Computed values

A nanosheet of In₂SeS (space group P6₃mc) (N = 2 layers) was studied in r²SCAN+D3(BJ) (remark: doubtful), where its E_vac − E_VBM equals 6.30 eV.
In the lab, Ge2SSe (alloy, Pnma) shows an ionisation energy of 5.6 eV (XPS). Within PBE, a nanosheet of Ge₂SSe (space group P2₁/m) (N = 3 layers) is found to have an E_vac − E_VBM of 4.68 eV.
A nanosheet of indium sulfide (InS) was studied in PBEsol, where its E_vac − E_VBM equals 5.77 eV.
Within PBEsol+D3, a nanosheet of Ga₂TeSe (space group P3̄m1) (N = 3 layers) (remark: doubtful) is found to have an E_vac − E_VBM of 4.81 eV.
Within PBEsol, GaInNAs(112̄0) surface (space group P3m1) (5.6 Å thick film) is found to have an E_vac − E_VBM of 5.15 eV.
A nanosheet of BiSbTe₃ was studied in PBE, where its E_vac − E_VBM equals 5.10 eV.
AgLiNa₃Cl₃Br₂(100) surface (space group Imm2) (6.0 Å thick film) was studied in PBEsol, where its E_vac − E_VBM equals 4.93 eV.
Within PBEsol, ilmenite-type SnZnO₃(0001) surface (9.4 Å thick film) is found to have an E_vac − E_VBM of 6.98 eV.
Ge(111) surface (H-capped slab of thickness 16.6 Å) was studied in LDA, where its E_vac − E_VBM equals 3.89 eV.
A nanosheet of gallium telluride (GaTe) was studied in PBEsol, where its E_vac − E_VBM equals 5.34 eV.
A (112̄0) slab of indium gallium antimonide (InGaSb₂) (space group P3m1) (4.5 Å thick film) was studied in PBE, where its E_vac − E_VBM equals 4.90 eV.
MgSiO₃(100) surface (space group C2/m) (12.6 Å thick film) was studied in PBE, where its E_vac − E_VBM equals 7.70 eV.